At the r²SCAN+rVV10 level, Bi2GeSe4 (R3m) shows a density of 7.01 g/cm^3, an E_hull (compound itself excluded from the hull) of 47 meV per atom and a crystal binding energy relative to isolated atoms of 3.19 eV atom⁻¹.
According to r²SCAN+rVV10, NbMo2Si6 (Fmmm) has a net magnetization of 0.00 μB/atom.
According to DD-r²SCANH with spin-orbit coupling, SrZrN2 (R-3m) has a DD-r2SCANH minimum direct gap minus fundamental gap of 0.53 eV.
At the r²SCAN+D4 level, Li2HgO2 (I4/mmm) shows a density of 5.93 g/cm^3 and an E_hull (compound itself excluded from the hull) of -119 meV per atom.
According to DD-r²SCANH with spin-orbit coupling, Sr2H3I (P-3m1) has a theoretical energy gap of 3.97 eV.
At the GGA-PBEsol level, Bi2ZnPdO6 (P21/c) shows a formation energy of -1.07 eV atom⁻¹.
According to r²SCAN with independent particles and HSE06's gap, where absorption reaches 1 per μm, Rb3BN2 (R-3c) (gap: HSE06, wavelength: 589, thickness: 500) has an optical absorption edge taken at α = 1 μm⁻¹ of 3.58 eV.
At the r²SCAN level, Cs2Se3 (Cmc21) shows a formation energy of -1.00 eV atom⁻¹.
At the r²SCAN, for the best-conducting or the mean polarisation level, Ru2Al3 (I4/mmm) shows a first plasmon energy Ep (best-conducting or mean polarisation) of 1.34 eV.
At the GGA-PBEsol level, DyHS (P-6m2) shows a Hubbard-I f-to-conduction-band excitation energy of 5.3 eV.
At the GGA-PBEsol level, CaRuGe (P4/nmm) shows a formation energy of -0.55 eV atom⁻¹.
At the HSE level, CsWO3(OH) (P21/c) shows a theoretical energy gap of 5.01 eV.
At the r²SCAN level, Rh3Ge (Pm-3m) shows a net magnetization of 0.00 μB/atom.
At the HSE level, CsNaPdP2 (Cmcm) shows a theoretical energy gap of 1.28 eV.
According to r²SCAN+rVV10, NaLiBeI4 (I-4) has a formation energy of -1.04 eV atom⁻¹.
At the r²SCAN level, La2Yb2Sb3 (I213) shows a density of 7.52 g/cm^3, an E_hull (compound itself excluded from the hull) of 45 meV per atom, a crystal binding energy relative to isolated atoms of 4.06 eV atom⁻¹ and a DOS(EF) of 0.82 per eV per atom.
At the the Bethe-Salpeter equation (on r²SCAN's bands, from G0W0's gap) level, Cs2Ga2As2O7 (Imm2) shows a theoretical first bright exciton energy (based on the G0W0 gap) of 5.46 eV.
According to HSE, LiSc(CN2)2 (C2/m) has an atomic volume of 11.4 Å³/atom.
At the r²SCAN level, TlSe-type TlInS2 shows an atomic volume of 26.1 Å³/atom. Experiment gives TlInS2 (P63/mmc) a volume of 23.43 Å³/atom (diffraction).
According to rev-vdW-DF2, Hg2Cd (I4/mmm) has an atomic volume of 23.8 Å³/atom.
At the GGA-PBEsol level, Th4SbTe3 (Pm-3m) shows a density of 9.73 g/cm^3 and a DOS(EF) of 0.85 per eV per atom.
At the r²SCAN+rVV10 level, SCl6 (R-3) shows an atomic volume of 23.4 Å³/atom.
According to r²SCAN, CsIClF (R3m) has a formation energy of -1.63 eV atom⁻¹.
At the r²SCAN, of the electrons alone, at long wavelengths level, Cs2HfO3 (Cmcm) shows a n of 1.810 and a double refraction of 0.054.